With LAK, we obtain for PbF2 in Fm-3m an elastic stiffness constant C33 of 109 GPa, an elastic stiffness constant C44 of 23.0 GPa and an elastic stiffness constant C66 of 23.0 GPa. In the lab, PbF2 (Fm-3m) shows a C44 of 24.54 GPa (fluorite, single crystal).

With DFT-r2SCAN, we obtain for natrotantite (Na2Ta4O11) an E_form of -2.99 eV per atom.

With DFT-r2SCAN, we obtain for monoclinic Ba2TiO4 a computed band gap of 4.79 eV.

With revPBE, we obtain for potassium niobium oxide (K4Nb6O17) in Pna2_1 a V/N of 16.7 Å³ per atom. In experiments on it, the volume is 15.55 Å³/atom (diffraction).

With DFT-PBE, we obtain for Heusler Rh2MnGe in Fm-3m (remark: in its own antiferromagnetic order) a net magnetic moment μ of 0.00 μ_B/atom. Measurements on it find a saturation moment per atom of 1.155 μB (saturation magnetisation).

With r2SCAN0, we obtain for rhombohedral BiI3 a computed direct gap E_g^dir of 4.05 eV. When BiI3 (R-3) is measured, the smallest direct gap is 1.96 eV (single crystal, spectroscopic ellipsometry).

Calculations on β-brass (CuZn) in Pm-3m with PBE+D3 yield a V/N of 12.3 Å³ per atom. In the lab, it shows a volume of 12.77 Å³/atom (diffraction).

With r2SCANh, we obtain for C15 HfV2 in Fd-3m an isotropic shear modulus of 59.4 GPa, a tensile modulus (isotropic) of 154 GPa, an isotropic Poisson's ratio of 0.293, an elastic stiffness constant C11 of 202 GPa, an elastic stiffness constant C12 of 66.9 GPa and an elastic stiffness constant C13 of 90.8 GPa. Experimentally, HfV2 (Fd-3m) has a Poisson's ratio of 0.37 (300 K, ultrasonic), a C11 of 128 GPa (Laves C15, 200 K) and a C12 of 102 GPa (Laves C15, 200 K).

Calculations on wakefieldite (YVO4) with r2SCAN0 (remark: of the electrons alone, at long wavelengths) yield a refractive index of 1.90 and an optical anisotropy Δn of 0.164. Experimentally, it has a refractive index of 2.1 (tetragonal, single crystal, average index) and a size of the birefringence of 0.2268 (single crystal, at 589 nm, positive uniaxial).

With BEEF-vdW, we obtain for pyrochlore Sn2Ta2O7 a V/N of 14.1 Å³ per atom. In the lab, Sn2Ta2O7 (Fd-3m) shows a volume of 13.04 Å³/atom (diffraction).

Calculations on inverse spinel NiFe2O4 in Imma with HSE06+D3 (remark: D3 may have made this false) yield a computed band gap of 2.57 eV.

Calculations on ruthenium selenide (RuSe2) in Pa-3 (at the r²SCAN equilibrium geometry) with DFT-HSE06 yield a computed band gap of 1.27 eV. In the lab, it shows a band gap of 0.76 eV (single crystal, optical absorption).